Calculated properties

Cu2AuI3 (P3m1, No. 156) (+1.2% [11-20] uniaxial strain) was studied in PBE+D4, where its volume equals 29.2 Å³ per atom. In experiments on Mn2P2O7 (C2/m), the volume is 11.45 Å³/atom (diffraction). Within DFT (LDA), Mn2P2O7 (manganous pyrophosphate) (C2/m, No. 12) (C2 starting geometry) (remark: not the ground state) is found to have a volume of 11.0 Å³ per atom. AgVS3 (R3c) (on the lattice of AgNbS3) was studied in DFT (LDA) (remark: doubtful: the gap is so narrow that the bands may be crossed or inverted), where its theoretical E_gap equals 0.06 eV. In experiments on CsCdBr3 (P63/mmc), the optical gap is 4.1 eV (experimental value quoted from earlier work). Within PBE0, CsNiCl3-type cesium cadmium tribromide is found to have a theoretical E_gap of 4.67 eV. Within DFT (LDA), W3O5Se4 (Amm2, No. 38) (at 2 gigapascals) (remark: doubtful: the cell isn't fully relaxed) is found to have a volume of 20.0 Å³ per atom. Within DFT-PBE, Pb6SnS7 (R-3) (-3% uniaxial strain along [11-20]) (remark: doubtful: the gap is so narrow that the bands may be crossed or inverted) is found to have a theoretical direct band gap of 0.322 eV. La2NCl3 (Ibam) (+1% biaxial strain in the (001) plane) was studied in PET-MAD-S 1.6 (machine-learned potential), where its E(ε) − E(0) equals 1.366 meV/atom and its mean in-plane normal stress in the tension-positive convention equals 0.874 GPa. Within PBE+D3(BJ), Sn2RbTlI6 (P4/mmm, No. 123) (remark: without LO-TO splitting) is found to have a maximum zone-center phonon frequency (no LO-TO splitting) of 123 cm^-1. Within vdW-DF2, GaN (gallium mononitride) (+1.5% isotropic strain within the (0001) plane) is found to have a min. optical phonon freq. at Γ (imag. as negative) of 128.1 cm^-1. RuNi3 (Pmmn) (+1.12% shear strain between [001] and [100]) was studied in DFT-PBEsol, where its DOS within ~0.2 eV of EF equals 1.810 states/eV per atom, its E(ε) − E(0) equals 0.312 meV/atom and its tangential stress equals 0.795 GPa. Within DFT-PBE, Al2Ga3N5 (I-4m2, No. 119) (+0.5% [001] uniaxial strain) is found to have a length of lattice vector a of 3.172 Å, a cell parameter along the c axis of 22.51 Å, a calculated density of 4.884 g cm⁻³, an average nearest-neighbour interatomic distance of 1.938 Å, a shortest N nearest-neighbour distance of 1.911 Å and a d_max from N to its first coordination shell of 1.970 Å. Within DFT-PBE, LiNa5F6 (C2/m, No. 12) (uniaxial strain ∥ [100]: -1.5%, transverse dimensions constant) is found to have an E(ε) − E(0) of 1.103 meV/atom and a uniaxial stress σ (positive in tension) of -1.383 GPa. Within DFT-r2SCAN, GaNiCo2N (P4/mmm, No. 123) is found to have a theoretical E_gap of 0.00 eV. Experiment gives V (Im-3m) a C44 of 44.83 GPa (cubic, single crystal, 100 K), a Poisson's ratio of 0.37 (bcc, polycrystal, powder-sintered, textured), a longitudinal speed of sound of 5.93 km/s (polycrystal, 295 K, ultrasonic interferometry), a transverse speed of sound of 2774 m/s (293 K) and a Debye temperature of 380 K (calorimetric, low-temperature limit). bcc vanadium metal was studied in DFT-PBE, where its elastic modulus C44 equals 22.87 GPa, its VRH Poisson's ratio equals 0.410, its longitudinal wave speed cL in a polycrystal equals 6.045 km/s, its transverse acoustic velocity vT in polycrystalline form equals 2.359 km/s and its Debye temperature from elastic constants equals 334.7 K. Within SevenNet-0 (machine-learned potential), Pt2SSe3 (C2/m, No. 12) (remark: doubtful: it includes the strain energy of another functional's geometry) is found to have a ΔHf of -0.34 eV atom⁻¹. In the lab, unstrained Se (β, P21/c) shows a band gap of 1.74 eV. Se (elemental selenium) (P21/c, No. 14) (-1.5% isotropic strain within the (001) plane) was studied in HSE06@PBE, where its theoretical direct band gap equals 1.906 eV.